According to HSE06, tetragonal europium(III) vanadate in I4_1/amd has a calculated band-gap energy of 3.42 eV. In the lab, Ta2C (P-3m1) shows a formation enthalpy of -203 kJ/mol (298 K). At the r²SCAN0 level, α-ditantalum carbide in P-3m1 shows a formation enthalpy of -0.82 eV per atom. At the MS2 level, cubic trimanganese silicide in Fm-3m shows a net magnetization of 0.75 Bohr magnetons per atom. According to r²SCAN+D4, monoclinic Hg1 S8 Sb4 in C2/c has a lattice constant a of 21.776 Å, a lattice constant b of 3.948 Å, a lattice constant c of 30.350 Å and a unit-cell angle β of 104.08 deg. According to r²SCAN+D4, hexagonal iron monogermanide in P6/mmm has a formation enthalpy of -0.01 eV per atom. When CsSnI3 (Pnma) is measured, the volume is 43.59 Å³/atom (300 K, diffraction). At the HSE06 level, CsSnI3 in Pnma (remark: it relaxed far from the starting structure) shows a volume per atom of 48.0 Å³ per atom. Experimentally, Rb2ZrF6 (P-3m1) has a volume of 17.60 Å³/atom (diffraction). According to revPBE, trigonal rubidium hexafluorozirconate in P-3m1 has a volume per atom of 20.6 Å³ per atom. When NaFeO2 (Pna21) is measured, the formation enthalpy is -698.3 kJ/mol (orthorhombic, 298 K). According to RPA, NaFeO2 in Pna21 (on the r2SCAN+U structure) (remark: from ferromagnetic bcc Fe and O₂ molecules) has a formation enthalpy of -1.80 eV per atom. Experimentally, LiSrAlF6 (P-31c) has a = 5.07, c = 10.19 Å (single crystal). According to optB88-vdW, LiSrAlF6 in P-31c has a lattice constant a of 5.100 Å and a lattice constant c of 10.269 Å. According to vdW-DF-cx, rocksalt titanium(III) nitride in Fm-3m (remark: the same as without the splitting, since it is a metal in vdW-DF-cx) has a highest zone-centre mode frequency (LO/TO splitting included) of 537 cm⁻¹. According to r²SCAN-L, AgBiP2Se6 in R-3 has a formation enthalpy of -0.22 eV per atom. In experiments on SrCN2 (phase not stated), the formation enthalpy is -72.5 kcal/mol (298 K). At the revPBE+D3 level, β-strontium carbodiimide shows a formation enthalpy of -0.87 eV per atom. Experiment gives WB (I41/amd) a bulk modulus of 381 GPa (powder, radial X-ray diffraction in a diamond anvil cell to 36 GPa). According to RPA, MoB-type tungsten monoboride (r²SCAN-relaxed geometry) has an incompressibility of 359 GPa. At the OFR2 level, Cr2AlC MAX phase in P63/mmc (remark: in its own antiferromagnetic order) shows a net magnetization of 0.00 Bohr magnetons per atom. At the HISS level, magnesium aluminium oxide spinel in Fd-3m (r²SCAN-relaxed geometry) shows a calculated band-gap energy of 8.37 eV. As measured, Rb2CO3 (P21/c) has a formation enthalpy of -1134 kJ/mol, or -1.959 eV/atom (monoclinic, 298 K). At the PET-OMat (a learned potential that was trained on PBE), at its own relaxed structure and not DFT's level, monoclinic dirubidium carbonate in P2_1/c shows a formation enthalpy of -1.74 eV per atom.